DFT results

* Y2NCl3 (Pbcn), O incorporated on the Cl sublattice (3-fold site), sublattice concentration 1/12: mBEEF theoretical widest gap near the Fermi level 2.928 eV, theoretical gap between filled and empty levels 0.895 eV
* Ba2BO3Br (P-3m1), Ge substituting for B, 1 in 6: MS2 theoretical widest gap near the Fermi level 1.928 eV, theoretical gap between filled and empty levels 0.931 eV
* K2SiAs2 (Ibam): DSH+SOC theoretical widest gap near the Fermi level 2.182 eV, theoretical gap between filled and empty levels 2.182 eV
* MoTe2, Al incorporated on the Mo sublattice in a sheet, with 6.25% aluminum: HSE06 theoretical widest gap near the Fermi level 0.913 eV, theoretical gap between filled and empty levels 0.913 eV, net spin moment of the cell 3 μB, largest spin moment on one atom 0.519 μB
* Ga2Te5 (I4/m): HSE06 theoretical widest gap near the Fermi level 1.688 eV, theoretical gap between filled and empty levels 1.688 eV [experiment: Ga2Te5 (I4/m): smallest direct gap 1.36 eV (film, optical absorption corrected for scattering)]
* orthorhombic MgGeN2, As incorporated on the Mg sublattice, with 12.5% arsenic: HSE06 theoretical widest gap near the Fermi level 1.497 eV, theoretical gap between filled and empty levels 1.497 eV, net spin moment of the cell 1 μB, largest spin moment on one atom 0.235 μB [experiment: MgGeN2 (Pna21): band gap 4.28 eV (film, optical transmittance)]
* NaH3PNO3 (P63): PBEsol+D3(BJ) theoretical widest gap near the Fermi level 5.251 eV, theoretical gap between filled and empty levels 5.251 eV
* Sr4TiCoO8 (Cmmm): HSE06 theoretical widest gap near the Fermi level 2.399 eV, theoretical gap between filled and empty levels 2.399 eV, largest spin moment on one atom 0.997 μB